Simulation summary

* rhombohedral SbI3 (R-3): HSE06+D3 volume 38.7 Å3/atom [expt.: volume = 42.20 Å³/atom (diffraction)]
* diiron arsenide (P4/nmm, no. 129): rev-vdW-DF2 volume 12.5 Å3/atom [expt.: volume = 13.10 Å³/atom (diffraction)]